BrCs2F3Sn in No. 107
functional: LDA
average volume per atom: 27.8 Å^3/atom

ordered MoGe0.25Si1.75 in No. 25
functional: BEEF-vdW
average volume per atom: 13.8 Å^3/atom

ScVO4 in Cmcm
functional: PET-OMAD-S (machine-learned potential)
average volume per atom: 12.9 Å^3/atom
expt.: ScVO4 (I41/amd): volume 11.79 Å³/atom (296 K, diffraction)

AuBr3ClRb2 in No. 38
functional: LDA
average volume per atom: 32.2 Å^3/atom

Sr3OS2 in P-3m1
functional: HSE
average volume per atom: 23.7 Å^3/atom

AgNi2W in No. 123
functional: r²SCAN
average volume per atom: 13.4 Å^3/atom

NaO3Os in No. 167
functional: r²SCAN
average volume per atom: 10.9 Å^3/atom

BaCdO8W2 in No. 119
functional: r²SCAN
average volume per atom: 16.9 Å^3/atom

stannite Cu2S4SnZn
functional: r²SCAN50
average volume per atom: 20.0 Å^3/atom
expt.: Cu2S4SnZn (I-4): volume 20.02 Å³/atom (293 K, diffraction)

TiVSi2 in P2/m
functional: TM
average volume per atom: 13.4 Å^3/atom

LaLuO7Si2 in No. 5
functional: MACE-MPA-0 (machine-learned potential)
average volume per atom: 13.6 Å^3/atom

hcp Cd in No. 194, ε_[11-20] = -2.25%, uniaxial
functional: r²SCAN
average volume per atom: 22.5 Å^3/atom
expt.: unstrained Cd (P63/mmc): volume 21.59 Å³/atom (diffraction)

γ-CsPbI3 in Pnma, -0.8% uniaxial strain along [100]
functional: GGA-PBEsol
average volume per atom: 43.6 Å^3/atom
expt.: unstrained CsPbI3 (Pnma): volume 44.51 Å³/atom (295 K, diffraction)

Zr3NiO in Cmcm
functional: vdW-DF2
average volume per atom: 17.2 Å^3/atom

CCuNS in No. 186
functional: PET-OMAD-S (machine-learned potential)
average volume per atom: 16.6 Å^3/atom
expt.: CCuNS (Pbca): volume 16.53 Å³/atom (diffraction)

ZrTiS4 in P-3m1, -0.75% biaxial strain in the (0001) plane
functional: rev-vdW-DF2
average volume per atom: 20.5 Å^3/atom

AlAsGaN in No. 156
functional: GGA-PBEsol
average volume per atom: 16.2 Å^3/atom

MgBe4SSe4 in I-4m2
functional: PET-MAD-S 1.6 (machine-learned potential)
average volume per atom: 18.2 Å^3/atom

zinc-blende MgSe in F-43m
functional: SOGGA
average volume per atom: 26.0 Å^3/atom

ordered In1.5Al0.5P in No. 72
functional: GGA-PBEsol
average volume per atom: 22.9 Å^3/atom

AlLaZn in No. 44
functional: HSE
average volume per atom: 23.3 Å^3/atom

LaCu2B2C in I4/mmm
functional: r²SCAN+SOC
average volume per atom: 12.6 Å^3/atom

ramsdellite O2Ti in No. 62, biaxial ε∥ = +1.2%, (100) plane
functional: GGA-PBEsol
average volume per atom: 11.4 Å^3/atom
expt.: unstrained O2Ti (Pnma): volume 11.43 Å³/atom (diffraction)

ordered WGe0.5Si1.5 in No. 5
functional: r²SCAN
average volume per atom: 13.8 Å^3/atom